Compound  Space group  System  Theory  Remark  Maximum spin magnetic moment on a single atom [μB]  experimental value
ilmenite-type MnNiO₃  -  -  r2SCAN  not the ground state  3.022  ordered moment 2.2 μB (for Mn, neutron diffraction)
gaspéite (CNiO₃)  -  -  r2SCAN  -  1.681  ordered moment 1.9 μB (for Ni, at 4.5 K, by neutron diffraction, on a powder)
CrNbO₄  #119  (1 0 0) surface, 3.9 Å thick film  r2SCAN  -  2.823  -
Br₂CuLi  #31  substitutional Cd on the Cu site (CdCu), x_Cd = 12.5%  PBEsol  -  0.242  -
CdCl2-type I₂Ni  -  ultrathin sheet, 4-layer-thick film  rev-vdW-DF2  not the ground state  1.201  -
Co₃O₈Zn₂  #186  -  PBEsol  -  0.605  -
Cl₂CoH₄O₂  #12  -  MS2  -  2.584  ordered moment 3.3 μB (for Co)
Cl₆RhTi  #5  -  PBE+D3(BJ)  -  0.416  -
AlF₉FeGa  #156  -  HSE03  -  4.392  -
Ga₂N₃Sc  #156  neutral vacancy on the Ga sublattice (VGa) (site 2 of 4), calculated in a cell of 48 atoms  r2SCAN  -  0.630  -
MnS  Cmc21  -  optB88-vdW  -  4.068  MnS (Fm-3m): ordered moment 4.54 μB (powder, for Mn, 4.2 K, neutron diffraction)
BrClCr₂O₂  -  ultrathin sheet  HSEsol  -  2.460  -
NaTmO2  I41/amd  (001) surface, 10.3 Å film  PBE  -  1.805  -
Bi₂CoO₆Sn  #146  -  PBEsol  -  2.520  -
cubic BaO₃Zr  #221  neutral vacancy on the Zr sublattice (VZr), calculated in a cell of 40 atoms  HSE06  -  0.442  -
LaTbTe₆  #38  ultrathin sheet, 1-layer slab  r2SCAN  not the ground state  5.964  -
4H-CdI₂  #186  substitutional Se on the I site (SeI) (site 1 of 2), 1-in-16 replacement  PBE+D3  -  0.394  -
CuZn2As2O8  P-1  (001) surface, 18.8 Å film  r2SCAN+D3(BJ)  -  0.688  -
HgMnSeTe  #156  (112̄0) surface, 4.4 Å thick film  LDA  not the ground state  4.734  -
Ga4TeSe2S  P3m1  neutral Ga-on-S antisite, 32-atom cell  PBE+D3(BJ)  -  0.141  -
huebnerite MnO₄W  -  -  SCAN  -  4.427  ordered moment 4.6 μB (for Mn, at a low temperature, by neutron powder diffraction, on a polycrystal)
O'3-NaNiO₂  -  (1 0 0) surface, 7.5 Å thick film  r2SCAN  doubtful: the cells may differ in a second way, such as a distortion that only some of them made, so their differences needn't come from the stated change  0.662  -
CoLiO₄P  #82  (1 0 0) surface, 11.9 Å thick film  PBEsol  -  2.545  -
S₂V  -  ultrathin sheet  r2SCAN  -  0.965  -